Q: What does PET-OMAD-S (machine-learned potential) give for Nb$_{6}$TeS (Pm-3) (superlattice with 1/1 periodicity)?
A: The shear modulus (Hill average) is 71.02 GPa, the Young's modulus (Hill average) is 186.6 GPa, the highest zone-centre vibration of the computed cell is 259.0 cm⁻¹, the Poisson's ratio (Hill average) is 0.314, the longitudinal speed of sound in a polycrystal is 5.457 km/s and the transverse speed of sound in a polycrystal is 2.844 km/s.

Q: What does GGA-PBEsol give for CdHgSe2 (P-4m2) (1 + 1 superlattice)?
A: The shear modulus (Hill average) is 14.70 GPa, the Young's modulus (Hill average) is 40.29 GPa, the Poisson's ratio (Hill average) is 0.370, the longitudinal speed of sound in a polycrystal is 3.234 km/s, the transverse speed of sound in a polycrystal is 1.467 km/s and the elastic Debye temperature is 161.0 K.

Task: estimate the PET-OMat-S (machine-learned potential) result for LaAg$_{2}$AlIn (I4mm) (superlattice with 1/1 periodicity).
Answer: shear modulus (Hill average) 17.56 GPa, Young's modulus (Hill average) 48.43 GPa, highest zone-centre vibration of the computed cell 276.3 cm⁻¹, Poisson's ratio (Hill average) 0.379, longitudinal speed of sound in a polycrystal 3.573 km/s and transverse speed of sound in a polycrystal 1.578 km/s

Task: estimate the EAM (force field) result for PdNi$_{3}$ (P6$_{3}$/mmc).
Answer: shear modulus (Hill average) 51.84 GPa, Young's modulus (Hill average) 139.1 GPa, elastic constant C11 237.5 GPa, elastic constant C12 131.6 GPa, elastic constant C13 83.74 GPa and elastic constant C33 248.0 GPa

Q: What does PET-OMat-S (machine-learned potential) give for Na$_{2}$SrSeS (P3m1) (superlattice with 1/1 periodicity)?
A: The shear modulus (Hill average) is 20.21 GPa, the Young's modulus (Hill average) is 50.35 GPa, the highest zone-centre vibration of the computed cell is 202.2 cm⁻¹, the Poisson's ratio (Hill average) is 0.245, the longitudinal speed of sound in a polycrystal is 4.438 km/s and the transverse speed of sound in a polycrystal is 2.578 km/s.

Q: What does GGA-PBEsol give for rock-salt YN?
A: The shear modulus (Hill average) is 128.7 GPa, the Young's modulus (Hill average) is 308.6 GPa, the elastic constant C11 is 348.2 GPa, the elastic constant C12 is 82.40 GPa, the elastic constant C44 is 125.9 GPa and the Poisson's ratio (Hill average) is 0.199.

Task: estimate the EAM (force field) result for Co$_{4}$CuAg (P4/mmm) (superlattice with 1/1 periodicity).
Answer: shear modulus (Hill average) 51.85 GPa, Young's modulus (Hill average) 138.6 GPa, Poisson's ratio (Hill average) 0.337, longitudinal speed of sound in a polycrystal 4.812 km/s, transverse speed of sound in a polycrystal 2.387 km/s and elastic Debye temperature 344.8 K

Task: estimate the PET-OMat-S (machine-learned potential) result for Fe$_{6}$AlGa (Pmmm) (superlattice with 3/3 periodicity).
Answer: shear modulus (Hill average) 42.32 GPa, Young's modulus (Hill average) 113.3 GPa, Poisson's ratio (Hill average) 0.339, longitudinal speed of sound in a polycrystal 4.787 km/s, transverse speed of sound in a polycrystal 2.362 km/s and elastic Debye temperature 346.6 K

Task: estimate the PET-OMat-S (machine-learned potential) result for LaAg$_{2}$Al$_{2}$ (I4/mmm).
Answer: shear modulus (Hill average) 26.10 GPa, Young's modulus (Hill average) 70.10 GPa, elastic constant C11 109.2 GPa, elastic constant C12 49.20 GPa, elastic constant C13 64.54 GPa and elastic constant C33 93.34 GPa

Task: estimate the PET-OMat-S (machine-learned potential) result for CoRu2Sb (P4/mmm) (remark: not the ground state).
Answer: shear modulus (Hill average) 70.41 GPa, Young's modulus (Hill average) 187.4 GPa, elastic constant C11 301.8 GPa, elastic constant C12 81.71 GPa, elastic constant C13 161.7 GPa and elastic constant C33 250.2 GPa

Task: estimate the rigid-ion Morse (force field) result for MgZnO2 (P3m1) (3 + 3 superlattice).
Answer: shear modulus (Hill average) 34.38 GPa, Young's modulus (Hill average) 94.99 GPa, Poisson's ratio (Hill average) 0.381, longitudinal speed of sound in a polycrystal 6.485 km/s, transverse speed of sound in a polycrystal 2.839 km/s and elastic Debye temperature 418.7 K

Task: estimate the PET-OMat-S (machine-learned potential) result for Cr$_{6}$SnGe (P-6m2) (superlattice with 1/1 periodicity).
Answer: shear modulus (Hill average) 72.50 GPa, Young's modulus (Hill average) 190.2 GPa, highest zone-centre vibration of the computed cell 321.5 cm⁻¹, Poisson's ratio (Hill average) 0.311, longitudinal speed of sound in a polycrystal 5.800 km/s and transverse speed of sound in a polycrystal 3.035 km/s

Q: What does PET-OMat-S (machine-learned potential) give for CoPt$_{3}$Al$_{2}$ (Cm)?
A: The shear modulus (Hill average) is 63.38 GPa, the Young's modulus (Hill average) is 169.6 GPa, the highest zone-centre vibration of the computed cell is 349.2 cm⁻¹, the Poisson's ratio (Hill average) is 0.338, the longitudinal speed of sound in a polycrystal is 4.382 km/s and the transverse speed of sound in a polycrystal is 2.167 km/s.

Q: What does BLYP give for zinc-blende ZnSe (F-43m)?
A: The shear modulus (Hill average) is 23.92 GPa, the Young's modulus (Hill average) is 61.09 GPa, the elastic constant C44 is 32.25 GPa, the transverse speed of sound in a polycrystal is 2.249 km/s and the elastic Debye temperature is 253.9 K.
As measured, it has a shear modulus of 29.1 GPa, a Young's modulus of 69 GPa, a C44 of 40.6 GPa (295 K, ultrasonic pulse echo), a transverse speed of sound of 2.46 km/s and a Debye temperature of 273 K.

Task: estimate the r²SCAN result for zinc-blende AlN.
Answer: shear modulus (Hill average) 133.1 GPa, Young's modulus (Hill average) 330.2 GPa, elastic constant C11 309.7 GPa, elastic constant C12 163.5 GPa, elastic constant C44 198.6 GPa and Poisson's ratio (Hill average) 0.241
Experiment gives AlN (P63mc) a shear modulus of 131 GPa and a Young's modulus of 345 GPa (298 K). Experiment gives AlN (hexagonal, P63mc) a Poisson's ratio of 0.25 (ceramic).

Q: What does PET-OMat-S (machine-learned potential) give for CrAu$_{5}$ (Cmmm)?
A: The shear modulus (Hill average) is 25.93 GPa, the Young's modulus (Hill average) is 72.60 GPa, the Poisson's ratio (Hill average) is 0.400, the longitudinal speed of sound in a polycrystal is 3.076 km/s, the transverse speed of sound in a polycrystal is 1.256 km/s and the elastic Debye temperature is 163.2 K.